Simulation summary

## cubic BaTiO3 (Pm-3m)
DFT-PBEsol results
relative permittivity ε_r (electronic contribution, averaged over directions): 6.793
n_avg (long-wavelength limit, mean over directions): 2.606
optical birefringence (extraordinary minus ordinary): 0.000
measured: refractive index = 2.42 (cubic, mean index); BaTiO3 (P4mm): size of the birefringence = 0.064 (single crystal, at 600 nm); BaTiO3 (tetragonal perovskite, P4mm): electronic permittivity = 5.3 (single crystal, ellipsometry)

## AlIn (Pm)
DFT (LDA) results
density of electronic states g(E) within roughly 0.4 eV on either side of the Fermi level: 0.410 states/eV per atom

## Si₅GeN₈ (I4̄)
DFT-r2SCAN results
ΔH_mix relative to Ge₃N₄ (I4̄3d) and Si₃N₄ (I4̄3d): 4.120 meV per atom

## Co4GeSi3 (R3), Ru substituting for Co (next to 6 Co, 1 Ge and 6 Si), 1 in 16
DFT-PBEsol results
substitution energy E_sub: 0.30 eV